With HSE06@PBE, we obtain for Ga2PAs (space group Cm) (under uniaxial strain of +1.6% in the [001] direction) a calculated smallest direct gap of 1.690 eV. In the lab, GaP0.5As0.5 (alloy, F-43m) shows a smallest direct gap of 2.04 eV (polycrystal, 1e+17 carriers per cm³, 300 K, electroreflectance).
Calculations on FeSi-type ruthenium monosilicide with r²SCAN0 (remark: doubtful: the step to a band edge, which was taken from another method's bands, may not hold here) yield a calculated smallest direct gap of 1.566 eV. Experimentally, it has a band gap of 0.31 eV (activated resistivity).
With HSE06 hybrid DFT, we obtain for Pb2SnTiO6 (space group Fm-3m) a calculated smallest direct gap of 4.120 eV.
Calculations on Mo4Te7S (space group Cm) with HSE06@PBE yield a calculated smallest direct gap of 1.240 eV.
With rVV10, we obtain for BP (boron phosphide) (space group R3m) a calculated smallest direct gap of 0.883 eV. Experimentally, BP (F-43m) has a smallest direct gap of 4.25 eV (film, photo- and electroreflectance).
With HSEsol, we obtain for Sr2MgMoO6 (space group I4/m) (+2.4% uniaxial strain along [100]) a calculated smallest direct gap of 3.505 eV. In experiments on unstrained Sr2MgMoO6 (I4/m), the band gap is 2.7 eV (powder, diffuse reflectance).
With HSE06@PBE, we obtain for a two-dimensional crystal of HgI2 (mercuric iodide) a calculated smallest direct gap of 2.823 eV.
With HSE06@PBE, we obtain for Cs2Tl2Br3Cl3 (space group Fmm2) a calculated smallest direct gap of 1.682 eV.
With GW (G₀W₀@PBE), we obtain for Sc3InN4 (space group P4/mmm) a calculated smallest direct gap of 1.267 eV.
Calculations on LiAlO2 (space group I41/amd) with HSE06@PBE yield a calculated smallest direct gap of 8.205 eV.
With GW (G₀W₀@PBE), we obtain for GaAlN2 (space group P3m1) (+2% (0001) biaxial strain) a calculated smallest direct gap of 4.022 eV.
With HSE06@PBE, we obtain for GaNO4 (space group P3121) a calculated smallest direct gap of 6.535 eV.